First-principles data

compound & space group & theory & computed VBM–CBM gap [eV] & expt. \\
\hline
tellurite (tellurium dioxide) & - & DFT-HSE06 & 3.42 & optical gap 3.7 eV (optical absorption) \\
K2LiLuH6 & Fm-3m & DFT-HSE06 & 3.87 & - \\